DFT results

At the DFT-r2SCAN level, CsCl-type CoFe shows a magnetization M of 2.41 μ_B/atom. As measured, CoFe (Pm-3m) has a saturation moment per atom of 2.35 μB (CuZn type, 0 K, ordered state).
At the DFT-PBE level, CoSi2 (space group P6/mmm) (remark: doubtful) shows a magnetization M of 0.03 μ_B/atom.
At the WC level, cubic Pt1 Si1 V1 (space group F-43m) (in the VCoSi lattice) shows a magnetization M of 0.21 μ_B/atom.
According to AM05, hexagonal As1 Cr1 Fe1 (space group P-62m) (remark: not the ground state) has a magnetization M of 0.68 μ_B/atom.
According to DFT-PBEsol, Ce2BiO2 (space group I4/mmm) has a magnetization M of 0.21 μ_B/atom.
At the AM05 level, tetragonal Co3 Fe1 Ni3 Pd1 (space group P4mm) shows a magnetization M of 1.25 μ_B/atom.
At the rev-vdW-DF2 level, MnNbS4 (space group Amm2) shows a magnetization M of 0.00 μ_B/atom.
According to PBEsol+U, cubic manganese aluminum (space group Pm-3m) has a magnetization M of 0.92 μ_B/atom.
According to DFT (LDA), monoclinic manganese(II) bromide (space group C2/m) has a magnetization M of 0.00 μ_B/atom.
At the vdW-DF-cx level, a free-standing 2D crystal of Cd2 Fe1 O6 (remark: doubtful: the run may have ended in a false, metastable or unconverged electronic or spin state) shows a magnetization M of 0.23 μ_B/atom.
According to DFT-PBEsol, Mn4HgPb (space group P-6m2) (remark: not the ground state; doubtful) has a magnetization M of 2.26 μ_B/atom.
At the PBE+U level, orthorhombic Cr1 Ge1 Li2 O5 (space group Pmn21) shows a magnetization M of 0.22 μ_B/atom.
At the PBE+U level, monoclinic B2 Li3 Mn1 O6 (space group P21/c) shows a magnetization M of 0.00 μ_B/atom.
At the DFT-PBE level, FeCoNi2 (space group Cmmm) (on the lattice of FeCoPt2) shows a magnetization M of 1.54 μ_B/atom.
At the DFT (LDA) level, orthorhombic Cu1 O7 Zn6 (space group Imm2) shows a magnetization M of 0.00 μ_B/atom.
At the RPBE level, orthorhombic ordered MnGa0.75Al0.25 (space group Pmmm) (in the Ti4Ga3Al lattice) shows a magnetization M of 1.65 μ_B/atom.
At the DFT-PBE level, tetragonal Au1 Fe1 Pd6 (space group P4/mmm) (+1.5% isotropic strain within the (110) plane) shows a magnetization M of 0.61 μ_B/atom.
At the DFT-r2SCAN level, tetragonal Cu2 Li1 Ni1 (space group P4/mmm) (in the NiCu2Zn lattice) shows a magnetization M of 0.00 μ_B/atom.
At the DFT (LDA) level, olivine-type lithium cobalt phosphate (uniaxially strained by +1.5% along [010]) shows a magnetization M of 0.43 μ_B/atom. When unstrained LiCoPO4 (olivine, orthorhombic, Pnma) is measured, the saturation moment per atom is 0.5143 μB (along b, pulsed-field magnetization).
According to WC, trigonal Mn5 Nb5 Si6 (space group P31m) (under an applied pressure of 6 GPa) has a magnetization M of 0.47 μ_B/atom.
According to AM05+U, Ruddlesden–Popper bilayer strontium ruthenate (space group I4/mmm) has a magnetization M of 0.32 μ_B/atom.
At the DFT-PBE level, rhombohedral Li2 Ni3 O8 Sb1 (space group R-3m) (+1.5% isotropic strain within the (0001) plane) shows a magnetization M of 0.21 μ_B/atom.
According to DFT-r2SCAN, tetragonal perovskite SRO (space group I4/mcm) (uniaxially strained by +1.2% along [100]) has a magnetization M of 0.40 μ_B/atom. Experiment gives unstrained SrRuO3 (perovskite) a saturation moment per atom of 0.32 μB (approximate, ground state).
At the DFT-r2SCAN level, tetragonal Ba2 Hg1 Mn1 S4 (space group P4/mmm) (under +4.5% shear between [100] and [001]) shows a magnetization M of 0.55 μ_B/atom.